{"formula": "fluorite-type SrCl2", "sg": "Fm-3m", "case": "+2% (001) biaxial strain, out-of-plane dimension fixed", "xc": "r2SCAN+D3(BJ)-ATM", "hole mass (harmonic mean over directions) [m_e]": 1.087, "energy relative to the unstrained cell [meV/atom]": 6.444, "mean in-plane stress, positive in tension [GPa]": 1.755}
{"formula": "Sc3InN4", "sg": "P21/m", "case": "-0.75% strain applied along the [100] axis", "xc": "SevenNet-l3i5+D3(BJ) (machine-learned potential)", "energy relative to the unstrained cell [meV/atom]": 0.599, "uniaxial stress, positive in tension [GPa]": -2.215}
{"formula": "pyrite IrO2", "xc": "DFT-PBE", "density of states within about 0.4 eV of the Fermi level [states/eV per atom]": 0.603}
{"formula": "B20 MnSi", "sg": "P213", "xc": "DFT-PBE", "bulk modulus [GPa]": 207, "experiment": "bulk modulus = 164 GPa"}
{"formula": "HfWO5", "sg": "Pmn21", "case": "+2% equibiaxial strain in (010)", "xc": "HSE06@PBE", "calculated band gap [eV]": 2.41}
{"formula": "HfGe2SiO8", "sg": "Pmmm", "case": "external pressure of 7.5 GPa", "xc": "DFT-r2SCAN", "hole mass (harmonic mean over directions) [m_e]": 1.707}
{"formula": "Nb5C6", "sg": "P63/mcm", "xc": "SCAN", "density of states within about 0.4 eV of the Fermi level [states/eV per atom]": 0.319}
{"formula": "MnSb2FeO6", "sg": "R3", "xc": "DFT-PBE", "density of states within about 0.2 eV of the Fermi level [states/eV per atom]": 0.263, "spin polarisation near the Fermi level [%]": -100, "largest spin moment on one atom [μB]": 3.717}
{"formula": "Ge6STe5", "sg": "P1", "case": "+1.5% equibiaxial strain in (001)", "xc": "SevenNet-0 (machine-learned potential)", "volume [Å³ per atom]": 28.5}
{"formula": "Al4Sb3P", "sg": "P-43m", "case": "keeping the Ga4Sb3P lattice", "xc": "DFT-r2SCAN", "shear modulus (Hill average) [GPa]": 35.64, "Young's modulus (Hill average) [GPa]": 90.90, "elastic constant C11 [GPa]": 100.6, "elastic constant C12 [GPa]": 50.83, "elastic constant C44 [GPa]": 45.37}
{"formula": "TiV4Si3", "sg": "I4/mcm", "xc": "DFT-PBE", "magnetic moment [μB per atom]": 0.00}
{"formula": "AlIn2GaSe6", "sg": "R3", "xc": "DFT-r2SCAN", "remark": "doubtful: the gap is so narrow that the bands may be crossed or inverted", "calculated smallest direct gap [eV]": 0.286}
{"formula": "ScLuO3", "sg": "P3m1", "case": "+3.6% biaxial strain in the (0001) plane", "xc": "DFT-HSE06", "calculated smallest direct gap [eV]": 5.558}
{"formula": "Ba3Al3SiGe2", "sg": "R32", "xc": "DFT-PBE", "formation energy [eV per atom]": -0.46}
{"formula": "Co3PtSi4", "sg": "R3", "xc": "DFT-PBE", "volume [Å³ per atom]": 11.8}
{"formula": "CeAg2P2", "sg": "P4/nmm", "xc": "SCAN", "remark": "doubtful", "density of states within about 0.2 eV of the Fermi level [states/eV per atom]": 1.464, "spin polarisation near the Fermi level [%]": 85.26}
{"formula": "BaSrZr2O6", "sg": "Fm-3m", "case": "-0.8% equibiaxial strain in (111)", "xc": "PET-MAD-S 1.6 (machine-learned potential)", "energy relative to the unstrained cell [meV/atom]": 1.682, "mean in-plane stress, positive in tension [GPa]": -2.339}
{"formula": "BAl5N5P", "sg": "P3m1", "xc": "PET-OMAD-S (machine-learned potential)", "bulk modulus [GPa]": 179}
{"formula": "In8P6AsSb", "sg": "Cm", "xc": "PET-MAD-S 1.6 (machine-learned potential)", "bulk modulus [GPa]": 60}
{"formula": "L10 NiCu", "xc": "revPBE", "remark": "doubtful", "density of states within about 0.2 eV of the Fermi level [states/eV per atom]": 1.150}
{"formula": "alpha-CsPbI3", "case": "external pressure of 3 GPa", "xc": "DFT-PBE", "volume [Å³ per atom]": 45.4, "experiment": "CsPbI3 (Pnma) at ambient pressure: volume = 47.46 Å³/atom (295 K, diffraction)"}
{"formula": "Ta2O5", "sg": "Pmm2", "xc": "HSE06@PBE", "calculated band gap [eV]": 3.79, "experiment": "Ta2O5 (phase not stated): band gap = 4.2 eV (300 K)"}
{"formula": "GaAlNP", "sg": "R3m", "case": "external pressure of 5 GPa", "xc": "DFT-PBE", "volume [Å³ per atom]": 15.2}
{"formula": "Ga4Al3P7", "sg": "R3m", "xc": "GFN1-xTB (tight binding)", "volume [Å³ per atom]": 22.0}